DFT results

Task: estimate the GW (G0W0@r²SCAN) result for Cs2Hg2Se3 [C2/m].
Answer: theoretical smallest direct gap 1.278 eV

Q: What does DFT (PBEsol) give for Sn4Hg2S3Te3 [Pm]?
A: The theoretical smallest direct gap is 0.573 eV.

Task: estimate the B1WC result for S [P21/c].
Answer: theoretical smallest direct gap 3.408 eV

Q: What does MN15-L give for Cs3TaS4 (cesium tantalum sulfide) [I-42m]?
A: The theoretical smallest direct gap is 1.537 eV.

Task: estimate the MGGAC result for B5AlP5As [P3m1] (uniaxial ε_[11-20] = +3%, ε⊥ = 0).
Answer: theoretical smallest direct gap 1.633 eV

Task: estimate the GW (G0W0@HSE06) result for Li2BaSiO4 [I-42m].
Answer: theoretical smallest direct gap 7.579 eV and median energy of the optical transitions 13.90 eV

Task: estimate the DD-r²SCANH result for CSe2 [Cmce] (external pressure of 3 GPa).
Answer: theoretical smallest direct gap 2.509 eV

Q: What does HSE06 hybrid DFT give for Y6ScInN8 [P2/m]?
A: The theoretical smallest direct gap is 1.471 eV.

Task: estimate the HSE06 hybrid DFT result for chalcopyrite MgSiP2.
Answer: theoretical smallest direct gap 2.013 eV
Measurements on MgSiP2 (I-42d) find a band gap of 2.34 eV (chalcopyrite, UV-vis-NIR transmittance).

Task: estimate the HSEsol result for SnSc6Te10 (tin scandium telluride) [R-3m].
Answer: theoretical smallest direct gap 1.321 eV

Q: What does evGW0@r²SCAN give for Ag2BiGaS4 (silver bismuth gallium sulfide) [I-42m]?
A: The theoretical smallest direct gap is 1.871 eV.

Q: What does B3LYP give for MgCdHg2Te4 [I-42m]?
A: The theoretical smallest direct gap is 1.109 eV.